Simulation summary

crystal; space group; case; lab value; theory; result
β-BaZn2As2; -; -; -; r2SCAN+rVV10; compression modulus 58 GPa
Li5Mn3Ti2O10 (lithium manganese titanium oxide); P-1, triclinic; -; -; r2SCAN+U; atomic volume 10 Å³ per atom
intermetallic VCo; Pm-3m, cubic; (221) surface plane; -; DFT (r2SCAN); specific surface energy 3.0 J m-2
MoNi4As2; P42/mnm; (210) surface, no spin; -; DFT (r2SCAN); work function Φ 4.6 eV
RbFeP2O7; P2_1/c, monoclinic; -; -; r2SCAN+U; "ρ 3.47 g/cc; energy relative to competing phases -55 meV atom⁻¹"
CdS2O3·2H2O; P2_1/c, monoclinic; -; -; hybrid DFT (HSE06); calculated E_gap 4.8 eV
MgF2 (magnesium fluoride); Pa-3, cubic; -; MgF2 (P42/mnm): cohesive energy 4.91 eV per atom (heats of formation); diffusion Monte Carlo on cohesion (with LDA's fixed nodes); diffusion Monte Carlo cohesive energy 4.89 eV atom⁻¹
CsLiSO3·2H2O; Cm, monoclinic; -; -; r2SCAN+rVV10; compression modulus 29 GPa
Y5Zr3N8 (yttrium zirconium nitride); R-3m, rhombohedral; -; -; DFT (r2SCAN); total magnetic moment per atom 0.0 Bohr magnetons per atom
Hf2BeSi (hafnium beryllium silicide); P2_1/m, monoclinic; -; -; DFT (r2SCAN); "shear modulus of elasticity 111.6 GPa; modulus of elasticity 267 GPa"
Al2SnO4 (aluminum tin oxide); Ama2, orthorhombic; -; -; r2SCAN+rVV10; total magnetic moment per atom 0.0 Bohr magnetons per atom
BaB2Se4; Cccm, orthorhombic; -; -; the RPA on the volume (on r2SCAN's orbitals); V0 (RPA) 24.36 Å³ per atom
RbCaPO4; P2_1/m, monoclinic; -; -; hybrid DFT (HSE06); calculated smallest direct gap 6.76 eV
K3O(NO2); I4cm, tetragonal; -; -; AFQMC on cohesion (with the RPA's size correction); "atomisation energy per atom calculated with AFQMC 3.30 eV atom⁻¹; proportion of the cohesion energy arising from correlation effects 57 %"
Fe2O(SO4)2; C2/m, monoclinic; -; -; r2SCAN+U; atomic volume 12 Å³ per atom
BiSe2 (bismuth selenide); C2/m, monoclinic; -; -; rev-vdW-DF2; "ρ 7.31 g/cc; energy relative to competing phases 25 meV atom⁻¹"
WFe2; P63/mmc; (11-22) surface; -; DFT (r2SCAN); work function Φ 4.4 eV
Ta3Ga2N (tantalum gallium nitride); P4_132, cubic; -; -; DFT (r2SCAN); total magnetic moment per atom 0.0 Bohr magnetons per atom
AgCu2SbTe4; I-4, tetragonal; -; -; r2SCAN+rVV10; total magnetic moment per atom 0.0 Bohr magnetons per atom
K2ZrO3; Pnma; -; -; hybrid DFT (HSE06); calculated smallest direct gap 5.29 eV
Fe4AlGe (iron aluminum germanide); P3m1, trigonal; double counting: fixed, bands: pbesol, kelvin: 600; -; PBEsol+DMFT at 600 K with a fixed double counting; "share of the density of states projected onto magnetic ions at the poorer gap edge in dynamical mean-field theory (0 if there is no gap or a wide band sets it) 0.00 %; mean long-time local moment on iron in dynamical mean-field theory 1.23 μB"
In4GeS4; Pa-3, cubic; -; volume 24.75 Å³/atom (diffraction); DFT (r2SCAN); atomic volume 26 Å³ per atom
La3SnSi; Cmmm; -; -; DFT (r2SCAN); "shear modulus of elasticity 30 GPa; modulus of elasticity 75 GPa"
V3C (vanadium carbide); P6_322, hexagonal; (21-31) surface plane; -; DFT (r2SCAN); specific surface energy 3.0 J m-2